Simulation summary

| Crystal | Space group | Case | Method | Result | measured |
|---|---|---|---|---|---|
| La<sub>2</sub>Au<sub>3</sub>Al<sub>4</sub>Ge | P-4m2, no. 115 | - | r2SCAN meta-GGA | volume 21 Å^3/atom | - |
| VOCl | - | sheet, +1.2% biaxial strain in its plane | WC | total magnetic moment per atom 0.7 μB/atom | - |
| Cr<sub>3</sub>Os | Pm-3n, no. 223 | - | r2SCAN meta-GGA | ρ 11.79 g cm⁻³; nearest-neighbor distance averaged over all atoms 2.369 Å; a 4.603 Å; mean distance between the osmium site and the 12 closest atoms 2.573 Å | a = 4.699 Å (A15) |
| Ca2OsBiO6 | R-3 | - | r2SCAN meta-GGA | volume 14 Å^3/atom | - |
| Cd<sub>2</sub>AsN<sub>3</sub> | Cmc2<sub>1</sub>, no. 36 | - | HSE06 hybrid DFT | computed lowest direct bandgap 2.068 eV | - |
| Ni<sub>3</sub>Ge | P6<sub>3</sub>/mmc, no. 194 | - | r2SCAN meta-GGA | formation enthalpy -0.2 eV atom⁻¹ | Ni3Ge (Pm-3m): formation enthalpy = -117 kJ/mol |
| Hf<sub>3</sub>TiRh<sub>4</sub>Si<sub>4</sub> | Cm, no. 8 | - | DFT (PBEsol) | volume 15 Å^3/atom | - |
| ScIn<sub>2</sub>GaN<sub>4</sub> | Cmmm, no. 65 | - | r2SCAN meta-GGA | volume 12 Å^3/atom | - |
| Al<sub>5</sub>GaPBi<sub>2</sub>Sb<sub>3</sub> | Cm, no. 8 | - | r2SCAN meta-GGA | ρ 4.938 g cm⁻³; nearest-neighbor distance averaged over all atoms 2.589 Å; a 14.30 Å; cell length b 4.320 Å; unit-cell edge length c 12.25 Å; conventional unit-cell parameter β 115.1 ° | - |
| Mn | P6<sub>3</sub>/mmc, no. 194 | - | r2SCAN meta-GGA | volume 10 Å^3/atom | Mn (I-43m): volume = 12.20 Å³/atom (diffraction) |
| C<sub>22</sub>H<sub>15</sub>Cl<sub>2</sub>O<sub>6</sub>P | P1, no. 1 | - | SevenNet-0+D3(BJ) (machine-learned potential) | volume 11 Å^3/atom | volume = 11.67 Å³/atom (293 K, diffraction) |
| La<sub>3</sub>Ag<sub>2</sub>NiGa<sub>2</sub>Sn | Ima2, no. 46 | - | MACE-MPA-0 (machine-learned potential) | formation enthalpy -0.5 eV atom⁻¹ | - |